Computed values

1. CuMnO2 (C2/m): r²SCAN0 cell volume per atom 11 Å^3/atom; vs experiment: volume = 11.38 Å³/atom (diffraction)
2. wurtzite CdS: r²SCAN+D4 formation energy from the elements -0.8 eV atom⁻¹; vs experiment: formation enthalpy = -161.9 kJ/mol (hexagonal)
3. spinel ZnGa2O4 (Fd-3m, No. 227): SCAN unit-cell parameter a 8.325 Å; vs experiment: a = 8.34 Å (H1_1 (spinel type), diffraction)
4. AlB2-type CrB2 (P6/mmm): r²SCAN+rVV10 bulk modulus K 232 GPa; vs experiment: bulk modulus = 240.2 GPa (single crystal, 300 K, rectangular parallelepiped resonance)
5. hexagonal Zn2Mo3O8 (P6_3mc, No. 186), on the r2SCAN+U structure: G0W0 from r²SCAN, plus r²SCAN's shift by spin-orbit coupling theoretical smallest valence-to-conduction band separation at the same k-point 2.93 eV; vs experiment: smallest direct gap = 1.9 eV (single crystal, photoelectrochemical photocurrent spectrum)
6. HgCl (I4/mmm): r²SCANh formation energy from the elements -0.7 eV atom⁻¹; vs experiment: formation enthalpy = -264.9 kJ/mol for Hg2Cl2 (calomel, tetragonal, 298 K)
7. cubic LiH (Fm-3m, No. 225): GGA-PBE cell volume per atom 8 Å^3/atom; vs experiment: volume = 8.16 Å³/atom (diffraction)
8. Ag5IO6 (R-3c): SCAN formation energy from the elements -0.3 eV atom⁻¹
9. Cu12Sb4S13 tetrahedrite: B3LYP unit-cell parameter a 10.623 Å; vs experiment: a = 10.329 Å (295 K, diffraction)
10. MgIn2S4 (Imma): r²SCAN unit-cell parameter a 7.664 Å, cell length b 7.582 Å
11. celestine (SrSO4) (Pnma, No. 62): revPBE+D3 unit-cell parameter a 8.384 Å, cell length b 5.415 Å, c-axis lattice parameter 6.931 Å; vs experiment: a = 8.371, b = 5.355, c = 6.87 Å (diffraction, on the paper's own axes)
12. hexagonal La5Ge3 (P6_3/mcm, No. 193): RPBE magnetization M 0.0 μB per atom